Within DFT (r2SCAN), EuTi2Ir2 (I4/mmm) is found to have an atomic volume of 19.7 Å^3/atom. Within DFT-PBEsol, BeGa2SiN4 (I-42m) is found to have an atomic volume of 9.8 Å^3/atom. Within DFT (r2SCAN), CaLaPTe (R3m) is found to have an atomic volume of 30.2 Å^3/atom. Within HISS, Ta2Mn (I4/mcm) (remark: doubtful) is found to have an atomic volume of 17.1 Å^3/atom. ScSbO4 (Cmmm) (biaxially strained by -3% in the (010) plane) was studied in WC, where its atomic volume equals 11.2 Å^3/atom. TaTi3Ge2 (I4mm) was studied in DFT (LDA), where its atomic volume equals 15.5 Å^3/atom. Within r2SCAN+SOC, HfPt (P4/nmm) is found to have an atomic volume of 18.8 Å^3/atom. When HfPt (Pm-3m) is measured, the volume is 16.85 Å³/atom (diffraction). ThCr2Si2-type LaCo2Si2 (I4/mmm) was studied in DFT (r2SCAN), where its atomic volume equals 16.0 Å^3/atom. In the lab, it shows a volume of 16.27 Å³/atom (diffraction). Within SevenNet-l3i5 (machine-learned potential), ScNaSSe (R3m) is found to have an atomic volume of 24.2 Å^3/atom. Within DFT-PBEsol, Nb3N2 (R-3c) is found to have an atomic volume of 12.2 Å^3/atom. Co4PtNi (P6/mmm) (at 12 gigapascals) was studied in r2SCAN+rVV10, where its atomic volume equals 11.1 Å^3/atom. Within hybrid DFT (HSE06), AgGa7 (Fm-3m) is found to have an atomic volume of 18.2 Å^3/atom. Within DFT (r2SCAN), In3GaAlP5 (Cm) is found to have an atomic volume of 23.5 Å^3/atom. SrNi2Si2N (Fmmm) was studied in hybrid DFT (HSE06), where its atomic volume equals 14.3 Å^3/atom. thionyl difluoride (P1) was studied in rVV10 (remark: doubtful), where its atomic volume equals 16.6 Å^3/atom. Cd2AuAg6Zn3 (C2/m) was studied in DFT-PBEsol, where its atomic volume equals 16.5 Å^3/atom.